Zr4Pd2O (Fd-3m): calculated and measured properties

Band gap: calculated: r²SCAN 0.00 eV; r2SCAN+rVV10 0.00 eV; PBEsol 0.00 eV | expt.: 0 eV (a metal, no gap)
Volume: calculated: r2SCAN+rVV10 17.28 Å³/atom; r²SCAN 17.45 Å³/atom; PBEsol 16.96 Å³/atom | expt.: 17.24 Å³/atom (diffraction)
Lattice constant a: calculated: PBEsol 12.38 Å | expt.: 12.453 Å (diffraction); 12.462 Å (cubic eta-carbide type, powder, 300 K, synchrotron XRD)